Calculated properties

We ran LDA on GaP (+2% biaxial strain in the (110) plane) and found that its theoretical band gap is 1.2 eV. When unstrained GaP (F-43m) is measured, the band gap is 2.26 eV (300 K).

When α-SnCsI3 (-2.4% biaxial strain in the (111) plane) is calculated with B3PW91, the theoretical band gap is 1.0 eV.

When ordered CuIn0.75Ga0.25O2 in P2/m, no. 10 (at 3 GPa) is calculated with PBEsol, the theoretical band gap is 0.5 eV.

When In2GaAlO6 in P-6m2 (-1.5% uniaxial strain along [11-20]) is calculated with HSE06+D3(BJ)-ATM, the theoretical band gap is 3.8 eV.